Simulation summary

RbCoF3 (space group Pm-3m) | r2SCAN+D3 (remark: the highest polar mode's) | νTO(Γ): 395 1/cm
ZnCr2O4 (space group Fd-3m), on the r2SCAN+U structure | r2SCAN with its own U and V | calculated band-gap energy: 4.91 eV
BaCoF4 (space group No. 36) | r2SCANh | E_form: -3.38 eV per atom
K2PdSe10 (space group No. 55) | vdW-DF3-opt2 | unit cell dimension a: 8.229 Å | lattice parameter b: 16.316 Å | c lattice constant: 10.958 Å
delafossite palladium cobaltate | r2SCANh | aggregate shear modulus: 102 GPa | polycrystalline elastic modulus E: 268 GPa | Poisson's ratio (polycrystalline average): 0.312 | single-crystal elastic constant C11: 364 GPa | single-crystal elastic constant C12: 137 GPa | single-crystal elastic constant C13: 138 GPa
cubic dysprosium oxide, structure from r2SCAN relaxation | G0W0 from PBE (remark: 4f levels left out) | calculated minimum direct energy gap: 5.85 eV; vs observed: band gap 4.9 eV (optical edge)
chromium(III) oxychloride (CrOCl) (space group No. 59) | r²SCAN | unit cell dimension a: 3.192 Å | lattice parameter b: 3.861 Å | c lattice constant: 8.024 Å; vs observed: a = 3.179 Å (on the paper's own axes)
Na2In2GeSe6 (space group No. 9) | optB88-vdW | E_form: -0.69 eV per atom